Within PBE+D3(BJ), AlB5P6 (Amm2) (at 3 GPa) is found to have a density of states within about 0.4 eV of the Fermi level of 0.092 states/eV per atom.
BTiN2Cl (I-4m2) was studied in GW (G0W0@PBE), where its computed smallest direct gap equals 2.530 eV.
Within PBEsol, hafnium titanate (Pmmm) (+4.5% shear deformation between [001] and [100]) is found to have a computed band gap of 1.87 eV. When HfTiO4 (orthorhombic, Pbcn) is measured, the optical gap is 3.42 eV (film, annealed, indirect allowed transition, XPS Hf:Ti 0.38:0.62, optical absorption).
Hf2CN (R-3m) (-2% biaxial strain in the (0001) plane) was studied in PBEsol, where its density of states within about 0.2 eV of the Fermi level equals 0.224 states/eV per atom, its mean Fermi velocity equals 9.009 10⁵ m/s and its mean in-plane stress, positive in tension equals -12.21 GPa.
Within PBE+D3(BJ), trigonal tellurium (remark: doubtful) is found to have a shear modulus (Hill average) of 24.52 GPa, a Young's modulus (Hill average) of 60.29 GPa, an elastic constant C11 of 55.97 GPa, an elastic constant C12 of 12.21 GPa, an elastic constant C13 of 33.94 GPa and an elastic constant C33 of 89.10 GPa. In the lab, Te (P3121) shows a shear modulus of 16.7 GPa (polycrystal, 298 K), a Young's modulus of 41.2 GPa (A8), a C11 of 32.57 GPa (trigonal, single crystal, 298 K), a C12 of 9 GPa (single crystal, 293 K, ultrasonic), a C13 of 24.9 GPa (trigonal, single crystal, constant electric field) and a C33 of 71 GPa (single crystal).
Within r2SCAN, cubic perovskite GeTiO3 is found to have an energy of formation of -2.10 eV/atom.
GeSc4Te7 (P-3m1) (-0.8% biaxial strain in the (0001) plane) was studied in rev-vdW-DF2, where its volume equals 28.9 Å³/atom.
Within PBEsol+D3, MgCdS2 (R3m) is found to have a shear modulus (Hill average) of 16.41 GPa, a Young's modulus (Hill average) of 45.27 GPa, an elastic constant C11 of 91.61 GPa, an elastic constant C12 of 52.35 GPa and an elastic constant C13 of 45.58 GPa.
geikielite (magnesium titanium trioxide) ([11-20] axis strained uniaxially by -2%) was studied in PBE (remark: doubtful), where its hole mass (harmonic mean over directions) equals 1.820 m_e.
A 2D sheet of indium(II) selenide (biaxial in-plane strain ε = +2%) was studied in LDA, where its computed band gap equals 1.58 eV.
InGaAl2O6 (R3) was studied in PBEsol (remark: doubtful), where its hole mass (harmonic mean over directions) equals 1.666 m_e.
Within PET-OMat-S (machine-learned potential), CdSnSe2 (R-3m) (using the PbSnSe2 cell parameters) is found to have a lowest optical phonon at the zone centre (negative if imaginary) of -63.39 cm⁻¹.
TiWMo2Si8 (I-4m2) was studied in SCAN, where its computed band gap equals 0.00 eV.
Within PET-OMat-S (machine-learned potential), Zn4SiIBr3 (P-43m) (remark: without LO-TO splitting) is found to have a top optical phonon of 268 cm-1.
Within r2SCAN, Sn2GeSiO8 (C2/m) is found to have a hole mass (harmonic mean over directions) of 1.445 m_e and an energy relative to the P2/m order of -13.30 meV/atom.
Within r²SCAN+rVV10, FeCo2PdNi4 (P-4m2) is found to have a density of states within about 0.2 eV of the Fermi level of 0.761 states/eV per atom, a spin polarisation near the Fermi level of -63.35 % and a largest spin moment on one atom of 2.972 μB.
Within PBEsol, RuCo2NiSi8 (C2/m) is found to have an energy of formation of -0.50 eV/atom.
diamond (carbon) was studied in AM05, where its volume equals 5.6 Å³/atom. As measured, it has a volume of 5.67 Å³/atom (303 K, diffraction).
PdSeS (P21/c) ([001] axis strained uniaxially by -2%) was studied in rev-vdW-DF2, where its longest distance from S to its first shell of neighbours equals 2.365 Å and its mean transverse strain equals 1.384 %.
2H-MoTe2 (P63/mmc) (at 1.5 GPa) was studied in r²SCAN+rVV10, where its computed smallest direct gap equals 1.113 eV. When MoTe2 (P63/mmc) at ambient pressure is measured, the smallest direct gap is 1.03 eV (room-temperature photoluminescence).
Within HSE06+D3(BJ), a 2D sheet of Sb2Se2Te (remark: doubtful: the step to a band edge, which was taken from another method's bands, may not hold here) is found to have a computed band gap of 1.05 eV.
Within PBE, a 2D sheet of PbZnSe2 (biaxial in-plane strain ε = +4.5%) (remark: doubtful) is found to have an ionization energy of 6.06 eV.
Within SCAN, NiAs-type scandium monotelluride (P63/mmc) ((0001) plane strained biaxially by +2%) (remark: doubtful) is found to have a mean Fermi velocity of 3.798 10⁵ m/s.
naquite (iron monosilicide) was studied in PBEsol (remark: doubtful: the gap is so narrow that the bands may be crossed or inverted), where its computed band gap equals 0.13 eV. Experiment gives it a band gap of 0.06 eV (B20, approximate value).